KH2PO3S (space group Cm) by PBEsol => cell volume per atom 14.1 Å^3/atom [experiment: volume = 14.40 Å³/atom (293 K, diffraction)]